First-principles data

AlGaS2Se (space group Cm, monoclinic), biaxial ε∥ = +1%, (100) plane
functional: HSE12
remark: without LO-TO splitting
highest-frequency Γ mode without LO–TO splitting: 503 cm⁻¹

CaPtP (space group P63/mmc)
functional: DFT-PBEsol
remark: without LO-TO splitting
highest-frequency Γ mode without LO–TO splitting: 346 cm⁻¹

chalcopyrite CuAlS2 (space group I-42d)
functional: HISS
remark: without LO-TO splitting
highest-frequency Γ mode without LO–TO splitting: 455 cm⁻¹
lab value: highest zone-centre phonon 446 cm⁻¹ (single crystal, 300 K, Raman scattering)

As4In5Sb (space group I-4, tetragonal)
functional: DFT-PBEsol
remark: without LO-TO splitting
highest-frequency Γ mode without LO–TO splitting: 218 cm⁻¹

NaSeTeY (space group I212121, orthorhombic)
functional: DFT-r2SCAN
remark: doubtful: it relaxed to a cell whose proportions differ from the given one's by over 8%; without LO-TO splitting
highest-frequency Γ mode without LO–TO splitting: 226 cm⁻¹

ZrTe2 (space group R-3m)
functional: r2SCAN+D3(BJ)
remark: without LO-TO splitting
highest-frequency Γ mode without LO–TO splitting: 215 cm⁻¹

digallium pentatelluride (space group I4/m, tetragonal), shear strain of +2.4% between the [001] and [110] directions
functional: DFT-r2SCAN
remark: without LO-TO splitting
highest-frequency Γ mode without LO–TO splitting: 233 cm⁻¹

AgZn2AlTe4 (space group I-42m)
functional: optPBE-vdW
remark: without LO-TO splitting
highest-frequency Γ mode without LO–TO splitting: 295 cm⁻¹

Y2TeH4 (space group R-3m)
functional: DFT-HSE06
remark: without LO-TO splitting
highest-frequency Γ mode without LO–TO splitting: 1152 cm⁻¹

CuIrNi (space group I4mm, tetragonal), under 2.5 GPa pressure
functional: DFT-r2SCAN
remark: without LO-TO splitting
highest-frequency Γ mode without LO–TO splitting: 269 cm⁻¹

CdMgO2 (space group R3m, rhombohedral), biaxial ε∥ = +3.6%, (0001) plane
functional: DFT-PBEsol
remark: without LO-TO splitting
highest-frequency Γ mode without LO–TO splitting: 524 cm⁻¹

AlCoHf4 (space group I422, tetragonal)
functional: DFT-HSE06
remark: without LO-TO splitting
highest-frequency Γ mode without LO–TO splitting: 342 cm⁻¹

CGeW2 (space group P63/mmc, hexagonal)
functional: vdW-DF2
remark: without LO-TO splitting
highest-frequency Γ mode without LO–TO splitting: 541 cm⁻¹

CoGeMn2 (space group F-43m, cubic), shear strain of +1.5% between the [110] and [001] directions
functional: DFT-PBEsol
remark: doubtful; without LO-TO splitting
highest-frequency Γ mode without LO–TO splitting: 274 cm⁻¹

RuV5 (space group Cmmm, orthorhombic)
functional: SevenNet-0 (machine-learned potential)
remark: doubtful: it relaxed to a cell whose proportions differ from the given one's by over 8%; without LO-TO splitting
highest-frequency Γ mode without LO–TO splitting: 256 cm⁻¹

Hf3P4Sc (space group P3m1, trigonal)
functional: DFT-r2SCAN
remark: without LO-TO splitting
highest-frequency Γ mode without LO–TO splitting: 378 cm⁻¹

Pb4STe3 (space group C2/m, monoclinic), uniaxially strained by +1.5% along [010], zero transverse strain
functional: DFT-PBEsol
remark: without LO-TO splitting
highest-frequency Γ mode without LO–TO splitting: 152 cm⁻¹

LuNb2O8Sc (space group Cm, monoclinic)
functional: DFT-r2SCAN
remark: without LO-TO splitting
highest-frequency Γ mode without LO–TO splitting: 880 cm⁻¹

InNi2Pd (space group P4/mmm, tetragonal)
functional: MACE-MPA-0 (machine-learned potential)
remark: without LO-TO splitting
highest-frequency Γ mode without LO–TO splitting: 211 cm⁻¹

3R-TaS2 (space group R3m), -2% biaxial strain in the (0001) plane
functional: r2SCAN+D3(BJ)
remark: without LO-TO splitting
highest-frequency Γ mode without LO–TO splitting: 412 cm⁻¹
lab value: unstrained TaS2 (2H, P63/mmc): highest zone-centre phonon 400 cm⁻¹ (Raman spectroscopy)

RbKBaSrBr6 (space group R3)
functional: DFT-r2SCAN
remark: without LO-TO splitting
highest-frequency Γ mode without LO–TO splitting: 142 cm⁻¹

NbPdTi2 (space group Fm-3m, cubic)
functional: DFT-PBEsol
remark: without LO-TO splitting
highest-frequency Γ mode without LO–TO splitting: 237 cm⁻¹

Mo3Nb2 (space group C2/m, monoclinic)
functional: PET-OMat-S (machine-learned potential)
remark: without LO-TO splitting
highest-frequency Γ mode without LO–TO splitting: 239 cm⁻¹

HfScSi (space group Ima2)
functional: DFT-r2SCAN
remark: without LO-TO splitting
highest-frequency Γ mode without LO–TO splitting: 321 cm⁻¹